Calculated properties

According to PBEsol, Li3AuS2 in R32 has a C$_{11}$ of 42.61 GPa, a C$_{12}$ of 31.20 GPa, a C$_{13}$ of 20.60 GPa, a C$_{33}$ of 33.61 GPa and a C$_{44}$ of -3.08 GPa.
According to PET-MAD-S 1.6 (machine-learned potential), tetragonal germanium disulfide in I$\bar{4}$2d has a G$_{Hill}$ of 16.71 GPa, a Young's modulus (Voigt–Reuss–Hill average) of 41.03 GPa, a C$_{11}$ of 45.45 GPa, a C$_{12}$ of 2.36 GPa, a C$_{13}$ of 24.16 GPa and a C$_{33}$ of 44.36 GPa. Measurements on GeS2 (amorphous) find a shear modulus of 6.06 GPa (glass, listed for glass transition range) and a Young's modulus of 20 GPa.
According to r2SCAN, Sn4Si9C in Cm (+1.6% uniaxial strain along [001]) has a V/N of 21.9 Å³/atom.
At the HSE06 level, tetrataenite (NiFe) (shear strain of +1.12% between the [100] and [001] directions) shows a magnetic moment per atom of 1.80 μB per atom. Experimentally, unstrained Fe0.5Ni0.5 (alloy, Fm-3m) has a saturation moment per atom of 1.69 μB (experimental value quoted from Swartzendruber et al.).